Simulation summary

Task: estimate the PBEsol result for brookite titanium dioxide (strained +6.75% in shear between [010] and [001]).
Answer: calculated lowest direct bandgap 2.542 eV
In experiments on unstrained TiO2 (brookite, Pbca), the band gap is 3.0 eV.

Q: What does optPBE-vdW give for MnFeCoNi (R3m, rhombohedral) ((0001) biaxial strain, ε∥ = +4.5%, ε⊥ = 0)?
A: The net magnetic moment μ is 0.93 μB per atom.
Experiment gives unstrained MnFeCoNi (fcc, Fm-3m) a saturation moment per atom of 0.19 μB (as-cast, not at 0 K).

Task: estimate the MACE-MPA-0 (machine-learned potential) result for PtNi2Ge (I-4m2).
Answer: B0 192 GPa

Task: estimate the r²SCAN result for Fe3Co3Pd2 (Fmmm, orthorhombic) (remark: doubtful: it relaxed to a cell whose proportions differ from the given one's by over 8%).
Answer: average DOS within approximately ±0.2 eV of the Fermi level 0.706 states/eV per atom, spin polarisation near the Fermi level -66.11 % and highest spin magnetic moment among all atomic sites 3.204 μB

Q: What does PBEsol+DMFT give for MnCoSn (Cmcm)?
A: The calculated energy band gap is 0.00 eV.

Q: What does r²SCAN give for CoNiAuAgSn4 (Cm)?
A: The cell volume per atom is 19.5 A^3/atom.

Task: estimate the PBEsol result for Ru3Ni2Co2 (C2/m, monoclinic).
Answer: mean distance between the nickel site and the 12 closest atoms 2.549 angstrom

Task: estimate the MACE-MPA-0 (machine-learned potential) result for TiAu2 (I4/mmm, tetragonal) ((110) in-plane biaxial strain of -0.75%).
Answer: cell volume per atom 17.0 A^3/atom
Experimentally, unstrained TiAu2 (I4/mmm) has a volume of 16.74 Å³/atom (diffraction).

Task: estimate the MN15 result for KAlSe2 (I-42d, tetragonal) (under 2 GPa pressure).
Answer: calculated lowest direct bandgap 5.040 eV

Task: estimate the PET-OMat-S (machine-learned potential) result for Co6VSi4 (P-6m2, hexagonal).
Answer: B0 211 GPa

Task: estimate the SCAN result for Nb2Pt3 (I4/mmm) (remark: doubtful: it includes the strain energy of another functional's geometry).
Answer: heat of formation -0.77 eV/atom

Q: What does vdW-DF-C09 give for Rb3NbO4 (I-42m, tetragonal) ((100) biaxial strain, ε∥ = +4.5%, ε⊥ = 0)?
A: The electron effective mass is 0.58 m_e.

Task: estimate the PBEsol result for Mn3PtPdNi7 (Fmmm, orthorhombic).
Answer: average DOS within approximately ±0.4 eV of the Fermi level 1.091 states/eV per atom, spin polarisation near the Fermi level 15.41 % and highest spin magnetic moment among all atomic sites 3.285 μB

Q: What does PET-MAD-S 1.6 (machine-learned potential) give for MgZn3W4S16 (C2)?
A: The cell volume per atom is 21.7 A^3/atom.

Q: What does EAM (force field) give for MoNi5 (Cmmm, orthorhombic)?
A: The cell volume per atom is 11.5 A^3/atom.

Task: estimate the r2SCAN+D3(BJ) result for CdI2-type hafnium diselenide.
Answer: ρ_calc 7.421 g/cc, average distance from each atom to its closest neighbor 2.662 angstrom, cell length a 3.745 angstrom, lattice parameter c 6.198 angstrom and min. NN distance for Hf 2.662 angstrom
In the lab, it shows a density of 7.46 g/cm³ and a = 3.748 Å (CdI2 type).